Calculated properties

Q: What does LDA give for A15 Cr₃Ge (remark: doubtful: it includes the strain energy of another functional's geometry)?
A: The E_f is -0.16 eV per atom.

Task: estimate the HSE06 result for anti-Ruddlesden–Popper Ca₄As₂O.
Answer: V/N 22.7 A^3/atom

Q: What does r²SCAN+D3(BJ) give for a 2D sheet of Sb₂S₂Te (2L, parallel, top-layer S over bottom-layer Te)?
A: The bilayer binding energy is 0.310 J m-2.

Q: What does PBEsol+DMFT give for LaPrCu₂O₆ (R-3) ((2,2) superlattice)?
A: The long-time d-shell moment in the paramagnet (maximum over sites) is 0.120 μB, the largest instantaneous d-electron local moment is 0.941 μB and the quasiparticle mass enhancement factor m*/m_b is 1.326.

Task: estimate the r2SCAN result for titanium monosulfide (P-6m2).
Answer: V/N 14.9 A^3/atom
Experimentally, TiS (R-3m) has a volume of 14.86 Å³/atom (diffraction).

Q: What does rev-vdW-DF2 give for PbTlSeBr (R3m) (remark: doubtful)?
A: The conduction-band effective mass is 0.49 mₑ.

Q: What does MACE-MPA-0 (machine-learned potential) give for HfRuSi (P-6m2)?
A: The E_f is -0.69 eV per atom.

Task: estimate the PBEsol result for Hf₂MnIr (Fm-3m).
Answer: density of electronic states g(E) within roughly 0.4 eV on either side of the Fermi level 0.408 states/eV per atom

Task: estimate the TM result for MnCoNi2 (P4/mmm).
Answer: net magnetization 1.28 μB per atom

Task: estimate the r2SCAN result for a 2D sheet of PbSnSe₂ (2L, θ = 180°, Pb atop Sn).
Answer: density of electronic states g(E) within roughly 0.2 eV on either side of the Fermi level 0.293 states/eV per atom

Task: estimate the r2SCAN result for galena (PbS) (Fm-3m).
Answer: G_H 32.25 GPa, polycrystalline Young's modulus (Hill) 81.61 GPa, elastic constant C11 138.5 GPa, elastic constant C12 17.65 GPa, elastic constant C44 20.60 GPa and Poisson's ratio (Voigt–Reuss–Hill average) 0.265
In the lab, PbS (Fm-3m) shows a shear modulus of 34.3 GPa (isotropic-solid value), a Young's modulus of 70.2 GPa (300 K, from measured sound speeds, ultrasonic pulse-echo), a C11 of 127 GPa (rock salt, 300 K), a C12 of 29.8 GPa (galena, single crystal, 298 K), a C44 of 24.8 GPa (300 K) and a Poisson's ratio of 0.267 (treated as isotropic solid).

Q: What does PBEsol give for TiAlRu (Pmma) ((2,2) superlattice)?
A: The mass density is 6.583 g/cm³, the mean nearest-neighbor separation is 2.587 angstrom, the lattice parameter a is 12.11 angstrom, the unit cell dimension b is 3.843 angstrom, the c is 7.626 angstrom and the average distance between Al and its 12 nearest neighbours is 2.801 angstrom.

Q: What does vdW-DF3-opt2 give for SrY₂Se₂S₂ (P2/m) ((3,3) superlattice) (remark: doubtful: it includes the strain energy of another functional's geometry)?
A: The E_f is -2.14 eV per atom.

Q: What does mTASK give for ordered CsAuTe₀.₅Se₀.₅ (C2/m) ((2,2) superlattice)?
A: The theoretical band gap is 3.13 eV.

Q: What does r2SCAN give for Sr₂AlInSn₃ (C2/m) ((2,2) superlattice)?
A: The mass density is 5.492 g/cm³, the mean nearest-neighbor separation is 3.097 angstrom, the lattice parameter a is 12.07 angstrom, the unit cell dimension b is 4.562 angstrom, the c is 15.54 angstrom and the β angle of the conventional unit cell is 107.8 deg.

Q: What does r2SCAN give for ZrScCu₄Ag₆ (Pmm2) ((1,1) superlattice)?
A: The average distance between Zr and its 16 nearest neighbours is 3.057 angstrom.